DFT results

We ran GGA-PBEsol on KYSSe [R3m] and found that its K0 is 43 GPa. We ran HSE on rhombohedral Sb [R-3m] (+2.25% shear strain between [1-100] and [0001]) and found that its electronic density of states near the Fermi level (within about 0.2 eV) is 0.050 states/eV per atom, its E_strained − E_unstrained is 1.595 meV/atom and its shear component of the stress tensor is 0.720 GPa. When intermetallic MgZr6Sn [P-6m2] is calculated with r²SCAN, the formation enthalpy is -0.2 eV atom⁻¹. We ran DD-RSH-CAM on rhombohedral GeTe and found that its calculated bandgap is 0.8 eV. Experiment gives GeTe (R3m) a band gap of 0.6 eV (distorted rock salt). When the tantalum vanadium tungsten carbide Ta3VW2C3 [P3m1] is calculated with PET-OMat-S (machine-learned potential) (remark: without LO-TO splitting), the maximum zone-center phonon frequency (no LO-TO splitting) is 657 cm^-1. When Y2BiSbO8 [Cmmm] is calculated with PET-OMAD-S (machine-learned potential) (remark: without LO-TO splitting), the maximum zone-center phonon frequency (no LO-TO splitting) is 692 cm^-1. When V2Sn [I4/mmm] is calculated with rev-vdW-DF2, the average volume per atom is 16 Å3/atom. We ran mBEEF on Hf2ZrSe2Te4 [P3m1] and found that its electronic density of states near the Fermi level (within about 0.2 eV) is 0.158 states/eV per atom. When HfMoSn2S8 [C2/m] (at 1 GPa) is calculated with HSE, the electronic density of states near the Fermi level (within about 0.4 eV) is 0.218 states/eV per atom. When In2BiSbS6 [Pmn21] (+0.75% biaxial strain parallel to (100)) is calculated with DFT-LDA, the calculated bandgap is 1.4 eV. When CuGa2AsS2 [I-4m2] (uniaxially strained by +1% along [100]) is calculated with PET-MAD-S 1.6+D3(BJ) (machine-learned potential) (remark: without LO-TO splitting), the maximum zone-center phonon frequency (no LO-TO splitting) is 339 cm^-1. When BeZnSnSiAs4 [I-4] is calculated with r²SCAN+D3(BJ), the me* is 0.29 m0. When the calcium rhodium nitride CaRhN [P42/mmc] is calculated with PET-OMAD-S (machine-learned potential), the wavenumber of the lowest-lying optical phonon at the Brillouin zone centre (negative if imaginary) is 44.44 cm^-1. We ran AM05+U on Zn2SeSF2 [P1] (remark: doubtful: it includes the strain energy of another functional's geometry) and found that its ZnSeF–ZnSF mixing energy (C2 endmembers as reference) is 4.763 meV/atom. We ran r²SCAN on CuAu-ordered InCuTe2 [P-4m2] and found that its maximum zone-centre vibrational frequency of the computational cell is 178.2 cm^-1. When ZnRh2NiC [P4/mmm] is calculated with MS1, the formation enthalpy is 0.0 eV atom⁻¹.